DFT results

When zinc-blende MnTe is calculated with HSE06, the calculated bandgap energy is 2.79 eV. Experimentally, MnTe (zincblende, F-43m) has a band gap of 3.2 eV (film). When BAsF6 (P1) is calculated with r2SCAN+rVV10, the calculated bandgap energy is 6.16 eV. We ran r2SCAN on delafossite ScAgO2 (R-3m) and found that its calculated bandgap energy is 2.52 eV. Experimentally, it has an optical gap of 3.8 eV (powder, diffuse reflectance). We ran HSE06 on GeTcO4 (Cmmm) and found that its calculated bandgap energy is 2.60 eV. When Bi4Li2Se7 (R-3m) is calculated with r2SCAN+rVV10 (remark: without spin-orbit coupling), the calculated bandgap energy is 0.00 eV. We ran r2SCAN+rVV10 on PtN8O22 (P-3) (no spin) and found that its calculated bandgap energy is 2.23 eV. We ran r2SCAN+rVV10 on InAg2SbO6 (Pnnn) and found that its calculated bandgap energy is 0.12 eV. When wurtz-stannite CdAg2GeS4 is calculated with HSE06, the calculated bandgap energy is 1.76 eV. Experiment gives CdAg2GeS4 (orthorhombic, Pna2_1, Pna21) a band gap of 2.32 eV.